DFT results

Within rVV10, PbB$_2$SO$_2$F$_2$ (Cm, no. 8) (remark: doubtful) is found to have a hole eff. mass (directional harmonic avg.) of 1.014 m_0.
BaInGeH (P3m1) was studied in PET-OMAD-S (machine-learned potential), where its E$_{form}$ equals -0.48 eV per atom.
LiCuSc2Se4 (I-42m) (+5.4% shear strain between [100] and [001]) was studied in PBEsol, where its elastic strain energy equals 2.461 meV per atom and its tangential stress equals 0.607 GPa.
Within PET-OMat-S (machine-learned potential), RuCo$_2$NiSi$_8$ (P4/mmm, no. 123) (+3% biaxial strain in the (001) plane) is found to have an elastic strain energy of 14.11 meV per atom and a direction-averaged in-plane stress σ$_{ip}$ (positive for tension) of 5.229 GPa.
MgZr$_2$Rh (P4mm, no. 99) was studied in MS-B86bl, where its E$_{form}$ equals -0.41 eV per atom.
Within PBEsol, hexagonal HfB$_2$ (+1.5% uniaxial strain along [11-20]) is found to have an electronic density of states near the Fermi level (within about 0.2 eV) of 0.097 states/eV per atom, an elastic strain energy of 3.875 meV per atom and a uniaxial stress (+ tensile, − compressive) of 8.482 GPa.
Within PET-MAD-S 1.6 (machine-learned potential), Fr$_2$Ag$_5$AuS$_4$ (C2/m, no. 12) (remark: doubtful: it relaxed to a cell whose proportions differ from the given one's by over 8%) is found to have an E$_{form}$ of -0.52 eV per atom.
Within DD-PBE0, hexagonal LiO (P6$_3$/mmc, no. 194) (+1.6% biaxial strain in the (10-10) plane, other dimensions held) is found to have a calculated energy band gap of 5.76 eV. In experiments on unstrained LiO (P63/mmc), the optical gap is 3.0 eV (powder, 295 K, UV/Vis diffuse reflectance).
Cu$_2$Ag (Fd$\bar{3}$m, no. 227) was studied in PBEsol, where its lowest q = 0 optical phonon frequency ν$_{opt}$ (minus sign if imaginary) equals 80.32 cm-1 and its electron mean free path at room temperature equals 23.75 nm.
EuPtAgGe2 (I-4m2) was studied in PBEsol (remark: not the ground state), where its compression modulus equals 98 GPa.
S (P3221) was studied in r²SCAN+D3(BJ) (remark: without LO-TO splitting), where its top zone-centre optical mode equals 507 cm-1. As measured, S (orthorhombic S8, Fddd) has a highest zone-centre phonon of 470 cm⁻¹ (powder, Raman).
PdSe$_5$ (P2/m, no. 10) was studied in PET-OMAD-S (machine-learned potential), where its arithmetic mean of the Voigt and Reuss shear moduli equals 24.81 GPa, its VRH Young's modulus equals 62.86 GPa, its frequency of the highest optical mode at Γ in the computed cell equals 216.5 cm-1, its Poisson's ratio (Voigt–Reuss–Hill average) equals 0.267, its aggregate compressional wave velocity V$_P$ equals 3.428 km s⁻¹ and its v$_t$ (polycrystal) equals 1.933 km s⁻¹.